DFT results

| Compound | Space group | Method | Volume [Å³/atom] | lab value |
|---|---|---|---|---|
| thallium tin trichloride (TlSnCl₃) | R3̄ | r2SCAN+rVV10 | 31 | - |
| Zn₆TiMg₅ | Cmmm | r²SCAN | 17 | - |
| Zr₆Sb₂As | Amm2 | r²SCAN | 22 | - |
| BaYAuSe3 | P21/m | r2SCAN+rVV10 | 27 | - |
| CuSr₂O₂F | R3̄m | r²SCAN | 18 | - |
| InMgRbBr₄ | P2₁/m | r2SCAN+rVV10 | 34 | - |
| Tl₃Rb₂CsBr₆ | C2/m | r2SCAN+rVV10 | 39 | - |
| AuIrHf | I4mm | r²SCAN | 17 | - |
| Li3Y2AcS6 | C2/m | r²SCAN | 22 | - |
| RbLiCoBr4 | P21/m | r2SCAN+U+rVV10 | 30 | - |
| ferric arsenate (FeAsO₄) | Pmn2₁ | r2SCAN+U | 11 | FeAsO4 (P21/c): volume 12.36 Å³/atom (diffraction) |
| MnFr₂Se₂ | Ibam | r2SCAN+rVV10 | 37 | - |
| Ag₅Pd | Immm | r²SCAN | 17 | - |
| CdNd₆Si₂S₁₄ | P3 | r²SCAN | 23 | - |
| NiRh4Zn5 | P4/mmm | r²SCAN | 13 | - |
| InYPbBr₆ | P3̄1c | r2SCAN+rVV10 | 37 | - |
| Ge₂TaNbS₄ | P6̄m2 | r²SCAN | 20 | - |
| V4SnC2As | P-6m2 | r²SCAN | 13 | - |
| Cs2SnSb2 | Ibam | r2SCAN+rVV10 | 46 | - |
| AgMgSr | Pnma | r²SCAN | 28 | - |
| Rh₃SbTe | Pmc2₁ | r²SCAN | 19 | - |
| Rb₂Pt₃CmS₆ | Fmmm | r2SCAN+rVV10 | 25 | - |
| GdRaSi₄N₇ | P6₃mc | r²SCAN | 12 | - |
| PbAgTlF₆ | P4₂nm | r²SCAN | 18 | - |